r2SCAN predicts that Mn₂Sb₂Sr₃Te₂ (space group #166) has a largest atomic magnetic moment of 4.29 Bohr magnetons, a saturation magnetic polarisation Js of 0.00 T and an energetic preference for ferromagnetism over the lowest-lying alternative ordering of -198 meV per magnetic atom.
r2SCAN predicts that Ta2Re2Si (space group P-3m1) has a heat of formation of 0.0 eV/atom.
As measured, CdGaInS4 (phase not stated) has a band gap of 2.58 eV (single crystal, 20 K, indirect, optical absorption edge). HSE06+D3 predicts that CdGaInS₄ (space group #160) has a calculated Eg of 1.4 eV.
PBE predicts that B₄Os₄Y (space group #137) has a net spin moment of 0.0 μB/atom.
r2SCAN with spin-orbit coupling predicts that Bi₂Se₄Sn₅Te₄ (space group #164) has an energy gap from the r2SCAN meta-GGA with spin-orbit interaction of 0.00 eV.
r2SCAN+rVV10 predicts that W3Mo2Se6Cl6 (space group P31m) has a volume of 22 Å3/atom.
r2SCAN+D3 gives Na3Bi3O8 (space group P2/m) a heat of formation of -1.3 eV/atom.
r2SCAN+rVV10 gives Bi₂C₄₂O₃ (space group #143) a ρ of 3.14 g/cm³, a signed distance to the hull of all other phases (positive above) of 67 meV/atom and a cohesion energy of 7.27 eV/atom.
r2SCAN+U predicts that LaNiO₂ (space group #123) has a volume of 13 Å3/atom.
Experimentally, Sr2Fe2O5 (Ima2) has a band gap of 2.0 eV (film, optical transmission edge). r2SCAN+U predicts that Sr2Fe2O5 (space group I4/mmm) has a calculated Eg^dir of 1.41 eV.
r2SCAN gives Ag₂P₂Si (space group #122) a high-frequency dielectric constant ε∞ (r2SCAN) of 12.49.
r2SCAN predicts that Br₄CoCs₂ (space group #62) has a volume of 38 Å3/atom.